{"formula": "alpha-cristobalite silicon dioxide", "case": "(001) biaxial strain, ε = +1%", "xc": "DD-RSH-CAM", "theoretical direct band gap [eV]": 10.81, "measured": "unstrained SiO2 (P42/mnm): optical gap 8.75 eV (single crystal, 290 K, optical absorption threshold)"}
{"formula": "Li2CaOS", "sg": "P4/mmm", "xc": "HSE12s", "theoretical direct band gap [eV]": 4.379}
{"formula": "AsF4", "sg": "#1", "case": "pressure: 3 GPa", "xc": "DD-r2SCANH+SOC", "theoretical direct band gap [eV]": 9.120}
{"formula": "K3H2Br", "sg": "#164", "xc": "HSE06", "theoretical direct band gap [eV]": 4.843}